Simulation summary

Zn2SnS4 in I-42m; r²SCANh (remark: without LO-TO splitting); ω_max(Γ) 358 cm^-1
barium strontium titanium oxide BaSr3Ti4O12 in I4mm, #107, (112) facet; r2SCAN; surface energy σ 1.22 J/m^2
holmium nickel silicide HoNi2Si3 in I4/mmm, #139; r2SCAN; heat of formation -0.72 eV per atom
LiBa3Ir2O9 in P63/mmc; r2SCAN; shear modulus G 40 GPa; tensile modulus 104 GPa
samarium manganese germanide SmMn6Ge6 in P6/mmm, #191; r2SCAN (remark: 4f moments left out); total magnetic moment per atom 0.00 μB per atom
bismuth tungsten oxide Bi6WO12 in R-3, #148; HSE06; computed smallest direct gap 3.61 eV
cadmium zinc selenide CdZn2Se3 in Cc, #9; r2SCAN; B0 60 GPa
TlMn3S6 in P-3m1; r2SCAN; shear modulus G 15 GPa; tensile modulus 38 GPa
barium hafnium iridium oxide Ba2HfIrO6 in Fm-3m, #225; r2SCAN; volume per atom 13.7 Å³/atom
BiSb3Te6 in R3m, temperature: 300, bands: hse06, doping: 19; Boltzmann transport with scattering in proportion to the density of states (r²SCAN's bands fitted to HSE06's, with spin-orbit coupling); thermoelectric power for 10¹⁹ electrons/cm³ at 300 K in the DOS scattering model -103 μV K⁻¹; thermopower at 300 K for 10¹⁹ cm⁻³ hole doping with a scattering rate proportional to the density of states 138 μV K⁻¹
Cd2GeO4 in Pnma, (310) surface; r2SCAN; surface energy σ 0.72 J/m^2
Ba2Ge5Si3O18 in P-6, #174; HSE06; computed smallest direct gap 5.53 eV
Pd-Au compound Pd4Au3 in Immm, #71; PBEsol; shear modulus G 42 GPa; tensile modulus 117 GPa
MgGeN2 in I-42d, #122; HSE06; computed smallest direct gap 3.96 eV; computed E_gap with SO coupling 3.96 eV; vs expt.: MgGeN2 (Pna21): band gap = 4.28 eV (film, optical transmittance)
BaSn2Bi in Cm; PBEsol; volume per atom 31.1 Å³/atom
Zn2AsI in I-42d; Boltzmann equation in r²SCAN; proportion of κL due to wave-like phonon tunnelling at 300 K (Boltzmann equation, r2SCAN) 20.45 %; ratio of κL in the most conductive direction to that in the least conductive at 300 K (Boltzmann transport, r²SCAN) 1.18; lattice contribution to the thermal conductivity along the least conducting axis at 300 K, calculated by solving the BTE with the r²SCAN functional 0.82 W/m·K; average phonon broadening relative to mode frequency at 300 K from the BTE with the r2SCAN functional 5.74 %; average lattice thermal conductivity at 300 K from the Boltzmann transport equation with r2SCAN 0.87 W/m·K
InGa2P3 in Cc; r²SCAN+rVV10; computed smallest direct gap 1.83 eV
Co-Ni compound Co3Ni8 in C2/m, #12; r2SCAN; total magnetic moment per atom 1.03 μB per atom
ZnSrOSe in P63mc, #186; AMSET without the carriers' screening of phonons (r²SCAN's bands fitted to HSE06's, with spin-orbit coupling); ratio of POP to total scattering rate for holes in the pristine crystal at T = 600 K 96 %; p-type power factor anisotropy at 600 K (AMSET, best-axis peak over worst-axis value at the same doping) 5.1; (S²σ)_max for hole doping along the highest-PF axis (AMSET, T = 600 K) 5.4 μW/(cm K²); p-type conductivity at p = 10¹⁹ cm⁻³ and 600 K (AMSET) 10 S/cm; μh (p = 10¹⁹ cm⁻³, 600 K, AMSET) 6 cm²/(V s)
uranium ruthenium antimonide URuSb in P-62m, #189; r2SCAN; mass density 12.08 g/cc; E_compound − E_competing phases 36 meV atom⁻¹; cohesive energy 5.28 eV per atom; electronic density of states at the Fermi level N(EF) 0.65 per eV per atom
Heusler InCu2Y; r2SCAN; heat of formation -0.36 eV per atom
Al3CuAs2Te2 in P-4m2, #115; HSE06; lattice thermal conductivity κa at 300 K (Boltzmann transport, HSE06 hybrid functional) 15.67 W/m·K; b-axis lattice thermal conductivity at 300 K (HSE06, phonon BTE) 15.67 W/m·K; phonon thermal conductivity along c at 300 K from Boltzmann transport calculations with the HSE06 hybrid functional 7.53 W/m·K; cutoff MFP giving half of the total lattice thermal conductivity at 300 K by the BTE with the HSE06 hybrid functional 88.0 nm; average isotopically pure lattice thermal conductivity at 300 K (BTE, HSE06) 13.30 W/m·K; 4ph share of the total scattering rate of heat-carrying phonons at 300 K (HSE06 phonon BTE) 15.3 %
LiGe3SbTe5 in R3m, #160; r2SCAN; shear modulus G 14 GPa; tensile modulus 38 GPa
FeIr2 in Immm; PBEsol; average transport spin polarization P (phonon scattering only) 19 %; highest spin polarisation of the phonon-limited conductivity along any direction 29 %; magnitude of the average transport spin polarization (electron–phonon scattering only) 19 %; intrinsic (phonon-limited) resistivity along the easy transport direction at 300 K 11.54 μΩ cm